DFT results

DFT-HSE06 gives Ag3SnTe3 in R-3 a calculated minimum vertical gap between the valence and conduction bands of 1.22 eV, a ρ of 5.66 g cm⁻³ and a signed distance to the hull of all other phases (positive above) of 72 meV atom⁻¹. DFT-r2SCAN gives ScTi4N4 in I4/m a bulk modulus B0 of 226 GPa. HSE06+D3 gives chalcopyrite magnesium silicon phosphide a calculated band gap Eg of 1.85 eV. When it is measured, the band gap is 2.34 eV (chalcopyrite, UV-vis-NIR transmittance). r2SCAN+rVV10 predicts that Nb2Ru6B in Fm-3m has a ρ of 10.89 g cm⁻³, a signed distance to the hull of all other phases (positive above) of 9 meV atom⁻¹, a cohesion energy of 6.99 eV/atom and a density of states at the Fermi level of 0.66 per eV per atom. DFT-HSE06 gives Ho2PoS2 in Immm (remark: 4f moments left out) a net spin moment of 0.00 μB/atom. Boltzmann equation in r2SCAN+rVV10 predicts that BaZnS2 in Pnma has a wave-like tunneling fraction of the lattice thermal conductivity at 300 K from the Boltzmann transport equation with r2SCAN of 13.15 %, a κL,max/κL,min at 300 K (r2SCAN, BTE) of 1.97, a lowest directional κL at 300 K (r2SCAN, phonon BTE) of 1.05 W/(m K), a mean ratio of phonon line width to phonon frequency at 300 K (DFT-BTE, r2SCAN) of 4.22 % and a mean κ_lat at T = 300 K obtained by solving the phonon Boltzmann equation with r2SCAN force constants of 1.41 W/(m K). DFT-r2SCAN gives ZrTaRu2 in P4/mmm a calculated band gap Eg of 0.00 eV. DFT-HSE06 gives ordered CuGa0.5Al0.5S2 in I-4 a κL along a at 300 K (HSE06, BTE) of 6.90 W/(m K), a bb component of the lattice thermal conductivity tensor at 300 K (BTE with HSE06 force constants) of 6.90 W/(m K), a lattice thermal conductivity along the c axis at 300 K (BTE, HSE06) of 6.95 W/(m K), a phonon mean free path at 50% cumulative lattice thermal conductivity at 300 K (BTE, HSE06) of 246.3 nm, an isotropic average of κl at 300 K in the absence of isotopic disorder (HSE06 Boltzmann transport calculation) of 6.95 W/(m K) and a four-phonon scattering fraction for heat-carrying phonons at 300 K (BTE, HSE06) of 12.7 %. DFT-r2SCAN predicts that Rh in Pm-3m has an average volume per atom of 15.8 Å³ per atom. In experiments on Rh (Fm-3m), the volume is 13.75 Å³/atom (diffraction). DFT-r2SCAN predicts that monazite-type lanthanum arsenate in P21/c has a G-modulus of 47 GPa and a Young's modulus of 123 GPa. DFT-r2SCAN predicts that the (10-1) surface plane of NaAgGa2O4 in P21 (remark: may be polar) has a surface energy σ of 0.96 J m⁻². HSE06+D3 gives Au2SnSeS2 in Cmc21 a calculated minimum vertical gap between the valence and conduction bands of 2.18 eV, a calculated band gap including spin-orbit coupling of 2.00 eV, a ρ of 7.34 g cm⁻³ and a signed distance to the hull of all other phases (positive above) of 115 meV atom⁻¹. DFT-r2SCAN gives the (111) surface plane of NaSH (sodium hydrosulfide) in P21/m a surface energy σ of 0.22 J m⁻². DFT-r2SCAN predicts that Mn3Fe in Immm has a heat of formation of 0.05 eV/atom. DFT-r2SCAN predicts that double perovskite Sr2AlTaO6 in Fm-3m has a heat of formation of -3.37 eV/atom. r2SCAN+rVV10, for the best-conducting or the mean polarisation predicts that Ti2Sn3 in Cmce (remark: above a zero of ε1 at 0.45 eV that is too damped to count) has a lowest plasmon energy for the most conductive or the average polarisation of 15.88 eV. DFT-r2SCAN gives Zr3IrN in Cmcm a heat of formation of -1.27 eV/atom. DFT-r2SCAN predicts that Sc2Ru12P7 in P-6 has a ρ of 8.69 g cm⁻³, a signed distance to the hull of all other phases (positive above) of -27 meV atom⁻¹, a cohesion energy of 5.89 eV/atom and a density of states at the Fermi level of 0.48 per eV per atom. r2SCAN+rVV10 with independent particles and HSE06's gap, at long wavelengths gives BaCu2O2 in I41/amd an independent-particle birefringence Δn in the long-wavelength limit of 0.026 and a zero-frequency IPA refractive index n(0) of 2.25. DFT-r2SCAN gives SrCa(O2)2 in C2 a r2SCAN electronic dielectric constant of 3.14. HSE06, of the electrons alone, at long wavelengths gives cuprite cuprous oxide an optical anisotropy Δn of 0.000 and a RI of 2.500. Measurements on Cu2O (Pn-3m) find a refractive index of 2.85 (cuprite, at 671 nm). strained cells' levels (r2SCAN, without spin-orbit coupling) predicts that ordered Cd0.2Zn0.8Se0.8S0.2 in I-4 (temperature: 600, bands: hse06, carriers: electrons, doping: 19) has a conduction-band deformation potential of 5.9 eV. DFT-r2SCAN gives Zr6Co2N in C2/m a heat of formation of -0.58 eV/atom. Meep, on r2SCAN+rVV10 gives La4Pd3Te in P63/mmc a WGP extinction ratio at 365 nm of 23.2 dB and a 365 nm transmittance as a wire-grid polarizer of 65 %.